Calculations on CoFeTaSi (space group F-43m) with rVV10 yield a total magnetic moment per atom of 0.50 μ_B/atom.
Calculations on WRu2Pd (space group P4/mmm) with r2SCAN yield a volume of 14.2 Å3/atom.
With r2SCAN, we obtain for ZnCd3Se4 (space group Amm2) (shear strain of +1.2% between the [010] and [100] directions) a min. optical phonon freq. at Γ (imag. as negative) of 34.04 cm-1.
Calculations on PtRh2Nb3 (space group P4/mmm) with PBEsol (remark: without LO-TO splitting) yield a highest optical phonon frequency at Γ of 222 cm-1.
Calculations on MnZr3O (space group Pm-3m) (-3% [110] uniaxial strain) with r²SCAN+rVV10 yield a density of states within about 0.2 eV of the Fermi energy of 0.702 states/eV per atom, a spin polarization ratio near the Fermi energy of -29.89 %, a largest single-site spin moment (m_max) of 4.061 Bohr magnetons, a strain-induced change in total energy of 7.687 meV/atom and a uniaxial stress (tension positive) of -4.752 GPa.
Calculations on GaInN2 (space group P-4m2) (5 GPa) with MGGAC yield a computed minimum direct energy gap of 0.959 eV. In the lab, In0.5Ga0.5N (alloy, wurtzite, P63mc) shows a band gap of 1.75 eV (film, 295 K, optical absorption).
With LDA, we obtain for PtCaAs2O8 (space group C2/m) (remark: doubtful) an orientationally averaged effective hole mass (harmonic average) of 2.574 m_0.
Calculations on CdZn3O4 (space group P-4m2) (+1% uniaxial strain along [001]) with r2SCAN yield a computed minimum direct energy gap of 0.641 eV. When CdZn3O4 (alloy, P63mc) is measured, the band gap is 2.46 eV (film, near-band-edge luminescence).
With r2SCAN, we obtain for PtLuP (space group P-6m2) a ΔEf of -1.43 eV per atom.
With HSE06, we obtain for Hf2PbSrO6 (space group Imm2) a ΔEf of -3.01 eV per atom.
With PBEsol, we obtain for NiPdIn4 (space group P4/mmm) a ρ(300 K) of 5.9 μΩ·cm.
Calculations on WAlO4 (space group Cmmm) (-2% biaxial strain in the (001) plane) with HSE06 yield a volume of 9.6 Å3/atom. Measurements on unstrained WAlO4 (C2/m) find a volume of 9.78 Å³/atom (diffraction).
With AM05+SOC, we obtain for stannite-type FeCu2GeSe4 a density of states within about 0.4 eV of the Fermi energy of 0.412 states/eV per atom, a largest single-site spin moment (m_max) of 3.123 Bohr magnetons and a maximum on-site orbital magnetic moment (absolute value) of 0.075 Bohr magnetons.
Calculations on MnPSe (space group Pmn21) with PBEsol yield a ΔEf of -0.51 eV per atom.
With r2SCAN, we obtain for AgAuPdLa (space group R3m) a computed VBM–CBM gap of 0.00 eV.
Calculations on Li5NBr2 (space group Immm) (+3.38% shear strain between [010] and [100]) with TASK yield a computed VBM–CBM gap of 4.20 eV.
With TASK, we obtain for HgZn5Te6 (space group P3m1) an orientationally averaged effective hole mass (harmonic average) of 0.342 m_0.
With SOGGA11, we obtain for HgPbSe2 (space group P3m1) a Debye temperature ΘD from the average sound velocity of 92.40 K.
Calculations on Al4InPAs4 (space group Imm2) with MACE-MPA-0 (machine-learned potential) yield a min. optical phonon freq. at Γ (imag. as negative) of 55.61 cm-1.
Calculations on Y2C3N6 (space group C2/m) ((001) in-plane biaxial strain of -1.5%) with PET-OMAD-S (machine-learned potential) yield a volume of 12.2 Å3/atom.
With HSE06, we obtain for PbNb2O6 (space group C2/m) (+1.5% biaxial strain in the (001) plane) a unit-cell edge length a of 10.16 Å, a length of lattice vector b of 3.912 Å, a lattice parameter c of 7.551 Å, a volumetric mass density of 5.974 g/cm^3, an average distance from each atom to its closest neighbor of 1.939 Å and a distance from lead to the closest atom in its first coordination shell of 2.535 Å. In experiments on unstrained PbNb2O6 (phase not stated), the density is 6.6 g/cm³ (298 K).
Calculations on CsCl2 (space group I4/mmm) with RS-DDH+SOC yield a computed VBM–CBM gap of 4.61 eV.
With r2SCAN, we obtain for GaKRbF5 (space group Pmmm) an ε(0) of 5.8.
Calculations on WTaGe2Si2 (space group C2/m) with PBEsol yield a volume of 14.6 Å3/atom.